First-principles data

## Cr₄Ru(100) surface (space group I4/m, #87), thickness t = 12.8 Å
HSE12s results
computed band-gap energy: 0.0 eV

## chalcopyrite CuBS₂
AM05 results
computed largest gap near EF: 1.728 eV
computed energy gap between occupied and unoccupied states: 1.728 eV
observed: band gap = 3.61 eV (powder, UV-Vis diffuse reflectance)

## Zr₂VN₂ (space group C2/m, #12)
HSE results
density of states within about 0.2 eV of the Fermi energy: 0.292 states/eV per atom

## Pd₂AgZn₆(101̄0) surface (space group P6̄2m, #189), thickness t = 6.4 Å
HSE results
work function Φ: 4.5 eV